{"compound": "orthorhombic TaNiIr", "space_group": "Imm2, #44", "method": "r2SCAN", "shear modulus [GPa]": 88, "Young's modulus [GPa]": 238}
{"compound": "trigonal K₂AgIrCl₆", "space_group": "P3̄m1, #164", "method": "HSE06", "calculated band gap [eV]": 3.27}
{"compound": "tetragonal Mg₄MnO₅", "space_group": "I4/m, #87", "method": "r2SCAN+U", "largest atomic moment [μB]": 4.17, "magnetisation [T]": 0.00, "lead of parallel spins over the best other order [meV per magnetic atom]": -23}
{"compound": "cubic NaIn", "space_group": "Fd3̄m, #227", "method": "PBE", "net moment [μB per atom]": 0.00}
{"compound": "hexagonal lithium monoboride (LiB)", "space_group": "P6₃/mmc, #194", "method": "PBE", "shear modulus [GPa]": 42, "Young's modulus [GPa]": 105}
{"compound": "tetragonal NaCoP", "space_group": "P4/nmm, #129", "method": "r2SCAN", "energy of formation [eV per atom]": -0.49}
{"compound": "ScPd2Ag", "space_group": "Fm-3m", "method": "PBE", "net moment [μB per atom]": 0.00}
{"compound": "orthorhombic sodium monouranate (Na₂UO₄)", "space_group": "Pbam, #55", "method": "r2SCAN", "shear modulus [GPa]": 36.9, "Young's modulus [GPa]": 93}
{"compound": "NaYSnS4", "space_group": "P4122", "method": "r2SCAN", "calculated least direct gap [eV]": 1.98}
{"compound": "orthorhombic K₄LiBO₄", "space_group": "I222, #23", "method": "PBE", "calculated least direct gap [eV]": 2.98}
{"compound": "monoclinic BaCrTeO₆", "space_group": "Cc, #9", "system": "bands: r2scan, kelvin: 600", "method": "r2SCAN+DMFT on the frontier bands at 600 K", "instantaneous local moment along one axis by DMFT on the frontier bands [μB]": 2}
{"compound": "trigonal Ag₂BaS₂", "space_group": "P3̄m1, #164", "measured": "volume 23.97 Å³/atom (diffraction)", "method": "r2SCAN+rVV10", "volume [Å³ per atom]": 23.6}
{"compound": "tetragonal ordered Mg₀.₅Zn₀.₅Se", "space_group": "I4̄2d, #122", "method": "r2SCAN", "density [g/cm³]": 4.20, "energy above competing phases [meV/atom]": 14, "cohesive energy [eV/atom]": 3.21}
{"compound": "monoclinic Rb₂CuAuI₆", "space_group": "C2/m, #12", "method": "r2SCAN+rVV10", "net moment [μB per atom]": 0.00}
{"compound": "ScF3", "space_group": "P63/mmc", "method": "r2SCAN+rVV10", "net moment [μB per atom]": 0.00}
{"compound": "MgSe", "space_group": "P42/mnm", "method": "HSEsol", "net moment [μB per atom]": 0.00}
{"compound": "MgB2O4", "space_group": "C2", "method": "r2SCAN0", "calculated least direct gap [eV]": 10.28, "density [g/cm³]": 3.43}
{"compound": "triclinic Cu₂ZnTcO₆", "space_group": "P1, #1", "method": "r2SCAN", "density [g/cm³]": 4.50, "energy above competing phases [meV/atom]": 163, "cohesive energy [eV/atom]": 4.34}
{"compound": "monoclinic Ni₉O₁₀", "space_group": "C2/m, #12", "method": "r2SCAN+U", "largest atomic moment [μB]": 1.66, "lead of parallel spins over the best other order [meV per magnetic atom]": -64.1}
{"compound": "monoclinic SrCaSi₂N₄", "space_group": "C2, #5", "method": "r2SCAN", "energy of formation [eV per atom]": -1.37}
{"compound": "AgIn5Po8", "space_group": "P-42m", "method": "r2SCAN+rVV10", "density [g/cm³]": 7.40, "energy above competing phases [meV/atom]": 8, "cohesive energy [eV/atom]": 2.80}
{"compound": "orthorhombic Sr₅Sn₂P₆", "space_group": "Pbam, #55", "system": "start: r²SCAN", "method": "G0W0@r2SCAN", "least direct gap by G0W0 from r2SCAN [eV]": 1.28, "excess of the least direct gap over the band gap by G0W0 from r2SCAN [eV]": 0.03}
{"compound": "trigonal CsFeGeO₄", "space_group": "P321, #150", "method": "r2SCAN+U", "largest atomic moment [μB]": 3.64, "magnetisation [T]": 0.00, "lead of parallel spins over the best other order [meV per magnetic atom]": -303}
{"compound": "triclinic O₂H₄SeBr₂", "space_group": "P1, #1", "method": "r2SCAN+rVV10", "volume [Å³ per atom]": 17.0}